First-principles data

1. yttrium trifluoride (space group Pmmn): r²SCAN V/N 11.6 Å^3/atom; vs measured: YF3 (Pnma): volume = 11.96 Å³/atom (diffraction)
2. AuNi2Zn (space group I4/mmm), biaxial ε∥ = -2.25%, (001) plane: LDA (remark: doubtful: the average over energy may be far from the value at the Fermi level itself, and can even change the other way) electronic density of states near the Fermi level (within about 0.2 eV) 0.906 states/eV per atom